AgInSiTe4 (I-4) | r²SCAN+rVV10 | elastic shear modulus 13 GPa | Young's modulus 34 GPa
BFe₆Ge₂ (P6̄2m) | DFT-r2SCAN | E_f -0.10 eV atom⁻¹
Ca2YSbO6 (P21/c) | Boltzmann equation in r²SCAN | wave-like tunneling fraction of the lattice thermal conductivity at room temperature from the Boltzmann transport equation with r2SCAN 13.74 % | κL,max/κL,min at room temperature (r2SCAN, BTE) 1.17 | 300 K lattice thermal conductivity (LTC) in the lowest-κ direction from r2SCAN Boltzmann transport calculations 3.86 W/m-K | mean phonon Γ/ω (r2SCAN, 300 K) 2.5 % | directionally averaged lattice thermal conductivity κL at room temperature from the r2SCAN phonon BTE 4.12 W/m-K
BaBi₂O₄ (barium bismuth oxide) (C2/m) | r²SCAN+rVV10 | E_f -1.88 eV atom⁻¹
ZrMo7 (Im-3m), (211) surface | DFT-r2SCAN | surface energy γ 2.88 J/m^2
CaAl2O4 (P21/c) | DFT-r2SCAN | cell volume per atom 12.5 Å3/atom; vs measured: volume = 12.73 Å³/atom (diffraction)
ordered CdSe₀.₂S₀.₈ (I4̄) | DFT-r2SCAN | net magnetization 0.00 Bohr magnetons per atom
CsZnI₃ (cesium zinc iodide) (Cmc2₁), gap: G0W0 | G0W0 from r²SCAN | minimum vertical gap from one-shot GW before the excitonic correction 5.11 eV
MnNi₅As (manganese nickel arsenide) (P4/mmm), (001) surface plane | DFT-r2SCAN | surface energy γ 1.45 J/m^2
Ta2BS (P63/mmc), (0001) surface | DFT-r2SCAN | surface energy γ 1.27 J/m^2
AgCuHgSe₄Si (I4̄) | DFT-r2SCAN | bulk elastic modulus 60 GPa
MgTa₂N₄ (magnesium tantalum nitride) (Cmcm) | DFT-HSE06 | cell volume per atom 11.0 Å3/atom